DFT results

Task: estimate the optB88-vdW result for tetragonal LiGaO2 (P4_12_12).
Answer: calculated smallest valence-to-conduction band gap at the same k-point 3.330 eV
Experimentally, LiGaO2 (Pna21) has a band gap of 5.2 eV.

Task: estimate the DFT (PBEsol) result for monoclinic Ta3W2C5 (C2/m) (-4.5% biaxial (001) strain at constant perpendicular cell length).
Answer: average DOS within approximately ±0.2 eV of the Fermi level 0.336 states/eV per atom, energy relative to the unstrained structure 140.5 meV/atom and mean in-plane normal stress in the tension-positive convention -51.56 GPa

Task: estimate the DFT (PBE) result for monoclinic GaAlN2 (Cm) (Cm-ordered, unlike-pair fraction 50%).
Answer: ρ_calc 4.626 g cm⁻³, mean nearest-neighbor separation 1.918 Å, unit cell dimension a 11.65 Å, cell parameter along the b axis 3.173 Å, c 7.522 Å and ∠(a, c) of the conventional cell 105.0 deg

Q: What does DFT (PBEsol) give for orthorhombic Cs2Ca2Cl5Br (Cmmm)?
A: The volume is 31.6 Å^3/atom.

Q: What does PW91 give for B2 TaRu?
A: The average DOS within approximately ±0.2 eV of the Fermi level is 1.559 states/eV per atom and the mean carrier speed at the Fermi energy is 3.022 10⁵ m/s.

Q: What does TASK give for tetragonal K2NiO2 (I4/mmm) (under biaxial strain of -1.2% in the (001) plane)?
A: The total magnetic moment per atom is 0.40 Bohr magnetons per atom.

Task: estimate the PBE0 result for 2H-SnS2 (P-3m1) (+1.6% biaxial (0001) strain at constant perpendicular cell length).
Answer: calculated smallest valence-to-conduction band gap at the same k-point 2.839 eV
Measurements on unstrained SnS2 (P-3m1) find a smallest direct gap of 2.88 eV (optical measurement).

Q: What does DFT (PBE) give for monoclinic GaIn2BN4 (Cm) (pressurized to 2 GPa)?
A: The longest N–X distance (X = first-shell neighbor) is 2.129 Å and the dilatation ΔV/V is -1.472 %.

Q: What does DFT-LDA give for CuGaS2 (R-3m) (remark: doubtful: it includes the strain energy of another functional's geometry)?
A: The formation energy from the elements is -0.48 eV atom⁻¹.

Q: What does DFT (PBEsol) give for orthorhombic WTi2VO8 (Cmm2)?
A: The average DOS within approximately ±0.4 eV of the Fermi level is 0.457 states/eV per atom, the spin polarisation in the vicinity of the Fermi level is 44.09 % and the maximum site-projected spin moment is 1.535 μ_B.

Task: estimate the DFT (PBEsol) result for GaAs (+3% [110]/[001] shear strain).
Answer: calculated smallest valence-to-conduction band gap at the same k-point 0.308 eV
Experiment gives unstrained GaAs (F-43m) a band gap of 1.35 eV (direct).

Task: estimate the r2SCAN meta-GGA result for monoclinic InGa2AlP4 (Cm) (remark: doubtful: it includes the strain energy of another functional's geometry).
Answer: formation energy from the elements -0.51 eV atom⁻¹

Q: What does r2SCAN meta-GGA give for α′-Ag3In (Pm-3m) (remark: without LO-TO splitting)?
A: The highest phonon wavenumber at q = 0 (without LO–TO splitting) is 148 cm-1.

Task: estimate the DFT (PBEsol) result for GaAl2As2Sb (P3m1) (remark: without LO-TO splitting).
Answer: highest phonon wavenumber at q = 0 (without LO–TO splitting) 365 cm-1

Q: What does PET-OMat-S (machine-learned potential) give for half-Heusler NbFeBi?
A: The volume is 18.8 Å^3/atom.

Task: estimate the PET-OMAD-S (machine-learned potential) result for hexagonal TiSiC2 (P6_3mc) (remark: without LO-TO splitting).
Answer: highest phonon wavenumber at q = 0 (without LO–TO splitting) 784 cm-1

Q: What does PBE+D3(BJ) give for Sr4As2O (I4/mmm)?
A: The calculated smallest valence-to-conduction band gap at the same k-point is 1.385 eV.

Task: estimate the DFT (PBEsol) result for monoclinic CSi5 (C2/m).
Answer: volume 16.4 Å^3/atom

Q: What does PET-OMat-S (machine-learned potential) give for monoclinic GeSi2C2Sn (Cm) (under biaxial strain of -1.5% in the (100) plane)?
A: The volume is 15.0 Å^3/atom.

Task: estimate the RPBE result for otavite (CdCO3) (under biaxial strain of +4.5% in the (0001) plane).
Answer: volume 12.9 Å^3/atom
In the lab, unstrained CdCO3 (R-3c) shows a volume of 11.39 Å³/atom (diffraction).

Q: What does MACE-MPA-0+D3(BJ) (machine-learned potential) give for MgGeO3 (R32)?
A: The formation energy from the elements is -2.33 eV atom⁻¹.
In experiments on MgGeO3 (phase not stated), the formation enthalpy is -1208.3 kJ/mol (298 K).

Q: What does optB88-vdW give for monoclinic TaPt2S6 (C2/m)?
A: The average DOS within approximately ±0.2 eV of the Fermi level is 0.526 states/eV per atom.

Task: estimate the HSE06 hybrid DFT result for tetragonal BaCaHfTiO6 (I-4) (pressurized to 10 GPa).
Answer: calculated bandgap energy 4.59 eV

Q: What does r2SCAN meta-GGA give for orthorhombic Ba4Fe2In2O9 (Fmmm)?
A: The total magnetic moment per atom is 0.00 Bohr magnetons per atom.